DFT results

We ran PET-OMat-S (machine-learned potential) on Sc5In2N7 (space group C2/m) (C2/m order with 33% unlike pairs) and found that its volume is 12.0 Å³/atom. When B1 HfC (+1.5% uniaxial strain parallel to [001]) is calculated with AM05, the volume is 12.4 Å³/atom. When β-Si3N4 (initial space group P63/m) is calculated with vdW-DF-C09, the volume is 10.6 Å³/atom. Experiment gives Si3N4 (P63/m) a volume of 10.40 Å³/atom (295 K, diffraction). We ran rigid-ion Morse (force field) on ZrTiO4 (space group Cmmm) (+2% uniaxial strain parallel to [100]) and found that its volume is 11.7 Å³/atom. When RhAl3 (space group Pm-3m) (+1% uniaxial strain parallel to [111]) is calculated with PET-OMat-S (machine-learned potential), the volume is 14.6 Å³/atom. When Au2ScGaSe4 (space group P-3m1) is calculated with r2SCAN+D3(BJ), the volume is 24.3 Å³/atom. When GeBiSb3S7 (space group P3m1) (at 0.5 gigapascals) is calculated with rVV10, the volume is 24.5 Å³/atom. We ran PBEsol on Mo3Cr3Si2 (space group R32) (+3% uniaxial strain along [0001]) and found that its volume is 13.0 Å³/atom.